DFT results

r2SCAN run on kyanite (Al2SiO5), -0.8% uniaxial strain parallel to [100] finished: volume = 9.1 Å³ per atom; vs experiment: unstrained Al2SiO5 (P-1): volume 9.13 Å³/atom (diffraction)
r2SCAN+D3(BJ) run on SbOBr [P4/nmm] finished: computed band gap = 1.77 eV
MS2 run on Ga2BP2As [I-4m2, No. 119], in the Al2BP2As lattice finished: computed band gap = 0.92 eV
EV93 run on RaCr2Bi2 [I4/mmm, No. 139], (110) plane strained biaxially by +2%, remaining dimensions unchanged finished: density of states within about 0.2 eV of the Fermi level = 0.591 states/eV per atom, largest spin moment on one atom = 3.604 μB
PBEsol run on chromium(II) sulfide [P6_3/mmc, No. 194], +2.4% isotropic strain within the (0001) plane finished: volume = 13.7 Å³ per atom; vs experiment: unstrained CrS (P63/mmc): volume 14.81 Å³/atom (diffraction)
PBEsol run on CsRbNaYCl6 [F-43m, No. 216], -2.4% isotropic strain within the (001) plane (remark: without LO-TO splitting) finished: highest zone-center phonon = 306 cm⁻¹
HSE06 run on ordered Mg0.4Cd0.6Se [I-4m2, No. 119] finished: computed smallest direct gap = 2.203 eV, shear modulus (Hill average) = 16.81 GPa, Young's modulus (Hill average) = 45.32 GPa, elastic constant C11 = 77.57 GPa, elastic constant C12 = 29.17 GPa, elastic constant C13 = 42.97 GPa
PBEsol run on In7GaAs5Sb3 [R3m, No. 160] finished: volume = 29.8 Å³ per atom
LAK run on WTi2IrO8 [Cmm2], +1.5% uniaxial strain along [001] finished: density of states within about 0.4 eV of the Fermi level = 0.246 states/eV per atom
r2SCAN run on Ca3In2O6 [I4/mmm, No. 139], in the Sr3In2O6 lattice finished: median energy of the optical transitions = 7.245 eV
rVV10 run on thiourea (CH4N2S) [Pnma, No. 62], +2.4% uniaxial strain parallel to [001] finished: electron effective mass = 1.47 electron masses
PET-OMAD-S (machine-learned potential) run on HgCd2S2Te [P3m1] finished: volume = 27.8 Å³ per atom
TASK run on C8H18N2Te4 [C2/m], +1.5% biaxial strain in the (100) plane finished: computed smallest direct gap = 1.593 eV
HSE06 run on TiNi3Si2 [C2/m, No. 12] finished: formation energy = -0.63 eV per atom
SOGGA11 run on strontium orthovanadate [C2, No. 5] (remark: doubtful) finished: hole mass (harmonic mean over directions) = 2.971 m_e
r2SCAN run on Ca8Pd5AuZn2 [Fmm2, No. 42], Fmm2-type order, 33% pairs of dissimilar atoms finished: lattice constant a = 8.141 Å, lattice constant b = 8.772 Å, lattice constant c = 21.80 Å, density = 5.037 g/cm³, mean distance to the nearest neighbour = 2.847 Å
MS1 run on ZrPd2Cu [I4/mmm], -3% biaxial strain in the (110) plane finished: density of states within about 0.2 eV of the Fermi level = 0.375 states/eV per atom, mean Fermi velocity = 5.293 10⁵ m/s
r2SCAN run on TiCo5As [P4/mmm, No. 123] (remark: doubtful) finished: formation energy = -0.06 eV per atom
PET-MAD-S 1.6 (machine-learned potential) run on CsHgAlF6 [P312, No. 149] finished: lowest optical phonon at the zone centre (negative if imaginary) = 45.75 cm⁻¹
r2SCAN+D3(BJ) run on C8H8ClNO6 [P-1, No. 2] finished: volume = 9.8 Å³ per atom; vs experiment: volume 10.37 Å³/atom (223 K, diffraction)
PBEsol run on AlTaO4 [Cmcm] finished: formation energy = -2.77 eV per atom
optB88-vdW run on hexagonal Mg2Ni [P6222] finished: density of states within about 0.4 eV of the Fermi level = 0.491 states/eV per atom
PBEsol run on B2 CuTi finished: density of states within about 0.2 eV of the Fermi level = 0.897 states/eV per atom, mean Fermi velocity = 2.848 10⁵ m/s, spin polarisation near the Fermi level = 0.69 %, largest spin moment on one atom = 0.580 μB
r2SCAN run on VCrGaC [P6_3mc, No. 186] finished: volume = 11.4 Å³ per atom
vdW-DF-cx run on Ag3BiSe4 [I-42m, No. 121] finished: density of states within about 0.2 eV of the Fermi level = 0.567 states/eV per atom
PET-OMat-S (machine-learned potential) run on RuGe2 [Cmce, No. 64] finished: lowest optical phonon at the zone centre (negative if imaginary) = 57.21 cm⁻¹
DD-r2SCANH run on CdI2-type nickel dioxide, +3.38% [11-20]/[1-100] shear strain (remark: doubtful: the step to a band edge, which was taken from another method's bands, may not hold here) finished: computed band gap = 2.10 eV
r2SCAN+D3(BJ) run on titanium tritelluride [P2_1/m, No. 11], -1.5% uniaxial strain parallel to [100] finished: lattice constant a = 5.801 Å, lattice constant b = 3.754 Å, lattice constant c = 9.980 Å, density = 6.672 g/cm³, mean distance to the nearest neighbour = 2.801 Å, shortest distance from Te to its first shell of neighbours = 2.783 Å
PBEsol run on CoBiO [R-3m] (remark: doubtful) finished: spin polarisation near the Fermi level = -30.16 %
r2SCAN run on Pt10GaPb [Pmmm, No. 47] finished: volume = 15.8 Å³ per atom
PBEsol run on Y3TaO7 [Cmcm, No. 63] finished: volume = 13.0 Å³ per atom; vs experiment: Y3TaO7 (C2221): volume 13.17 Å³/atom (diffraction)
r2SCAN+D3(BJ) run on MoSSe [Pm] finished: mean distance from the Mo site to its 6 nearest neighbours = 2.464 Å